DFT results

Au2AgNiIn2 [C2], +2% biaxial strain in the (010) plane by DFT (PBEsol) (remark: without LO-TO splitting) => ω_max(Γ) 219 cm-1
tetragonal CaPd3B [P4mm] by PET-OMat-S (machine-learned potential) (remark: without LO-TO splitting) => ω_max(Γ) 472 cm-1
tetragonal Be2Zn3S4Se [I-4m2] by r²SCAN+D4 (remark: without LO-TO splitting) => ω_max(Γ) 599 cm-1
rhombohedral CdAl2S4 [R-3m] by MACE-MPA-0+D3(BJ) (machine-learned potential) (remark: without LO-TO splitting) => ω_max(Γ) 560 cm-1; vs observed: CdAl2S4 (I-4): highest zone-centre phonon 446.9 cm⁻¹ (single crystal, Raman scattering at room temperature)
tetragonal Cu2MgGeTe4 [I-42m] by DFT (PBEsol) (remark: without LO-TO splitting) => ω_max(Γ) 259 cm-1
triclinic NaCuHgSnSSe3 [P1] by r2SCAN meta-GGA (remark: without LO-TO splitting) => ω_max(Γ) 317 cm-1
grumiplucite (HgBi2S4) by DFT (PBEsol) (remark: without LO-TO splitting) => ω_max(Γ) 340 cm-1
tetragonal CsRb2KH4 [P4/mmm], biaxial ε∥ = -1.5%, (001) plane by N12 (remark: without LO-TO splitting) => ω_max(Γ) 728 cm-1